[GGA-PBE] Rh: bulk modulus K = 258 GPa; vs expt.: bulk modulus 270.4 GPa (300 K)
[GGA-PBEsol] C5HfSi5Sn [P3m1] (remark: doubtful): density of electronic states g(E) within roughly 0.4 eV on either side of the Fermi level = 0.204 states/eV per atom
[PET-MAD-S 1.6 (machine-learned potential)] omeiite (OsAs2) [Pnnm] (remark: without LO-TO splitting): ω_max(Γ) = 320 cm⁻¹
[PET-OMat-S (machine-learned potential)] Hf2N4NbTi [Pmmm]: volume per atom = 11.0 Å³ per atom
[r²SCAN] HfO4V [P21/c]: density of electronic states g(E) within roughly 0.4 eV on either side of the Fermi level = 0.257 states/eV per atom, spin polarization near E_F = 99.62 %, maximum local spin moment = 0.828 μ_B
[GGA-PBEsol] Br4TlY [Cmmm], +1.5% uniaxial strain along [001]: volume per atom = 37.8 Å³ per atom
[HSEsol] AgCl6Cs2Sc [P4/mmm]: theoretical direct band gap = 3.843 eV
[GGA-PBEsol] Hf2ZrCr2N5 [R3m], +1.5% biaxial strain in the (0001) plane, other dimensions held: magnetic moment = 0.48 μB per atom
[MACE-MPA-0 (machine-learned potential)] L10 FePd [P4/mmm]: Hill shear modulus = 73.50 GPa, Young's modulus E in the Hill approximation = 192.4 GPa, C11 = 292.5 GPa, C12 = 74.08 GPa, C13 = 135.3 GPa, C33 = 236.3 GPa
[PET-OMAD-S (machine-learned potential)] MoRh [R-3m], +1% biaxial strain in the (0001) plane: strain energy = 4.282 meV atom⁻¹, avg. in-plane stress (+ = tension) = 4.660 GPa
[r2SCAN+rVV10] LaLuMgS4 [I4mm] (remark: doubtful: it includes the strain energy of another functional's geometry): formation energy from the elements = -1.97 eV per atom
[r²SCAN] TiTaAl2 [P3m1]: density of electronic states g(E) within roughly 0.4 eV on either side of the Fermi level = 0.759 states/eV per atom
[GGA-PBEsol] FeS5Th2 [C2/c], spins ferromagnetic: theoretical band gap = 0.00 eV
[GGA-PBEsol] PbFe2ZrO6 [R3] (remark: doubtful): orientationally averaged effective hole mass (harmonic average) = 2.006 m_e
[MACE-MPA-0 (machine-learned potential)] Au2Cu3NiSn2 [Pm]: Hill shear modulus = 23.89 GPa, Young's modulus E in the Hill approximation = 66.76 GPa
[GGA-PBEsol] Hf2O6PbSr [Pmm2] (remark: doubtful): orientationally averaged effective hole mass (harmonic average) = 1.633 m_e
[GGA-PBE] WMoO6 [P4mm], +0.75% biaxial strain in the (001) plane: lattice parameter a = 5.371 Å, c-axis length = 4.029 Å, theoretical density = 5.369 g/cc, ⟨d_NN⟩ = 1.829 Å, longest O bond length in the first coordination shell = 1.923 Å, ε_⊥ (normal to the (001) plane) = -0.904 %
[PET-MAD-S 1.6 (machine-learned potential)] Al2TaZr [P3m1]: volume per atom = 18.2 Å³ per atom
[GGA-PBEsol] Ga2MgS2Se2 [C2]: lattice parameter a = 7.832 Å, b = 10.40 Å, c-axis length = 5.526 Å, theoretical density = 3.931 g/cc, ⟨d_NN⟩ = 2.348 Å, lattice angle β of the conventional cell = 133.6 deg
[GW (G₀W₀@PBE)] A-La2O3: theoretical band gap = 5.71 eV; vs expt.: band gap 5.5 eV (optical edge)
[GGA-PBEsol] RbH8InN4 [P4/n], +1.5% biaxial strain in the (001) plane: volume per atom = 11.4 Å³ per atom
[GGA-PBEsol] Ge4Ni2PdPt [Pm], -1% biaxial strain in the (001) plane: volume per atom = 14.5 Å³ per atom
[GGA-PBE] simple cubic Sb, at 1 GPa: theoretical band gap = 0.00 eV; vs expt.: Sb (amorphous) at ambient pressure: band gap 0.1 eV
[PET-OMat-S (machine-learned potential)] Sr2ZnWO6 [P21/c], +1.5% biaxial strain in the (001) plane: volume per atom = 13.2 Å³ per atom; vs expt.: unstrained Sr2ZnWO6 (P21/c): volume 12.52 Å³/atom (diffraction)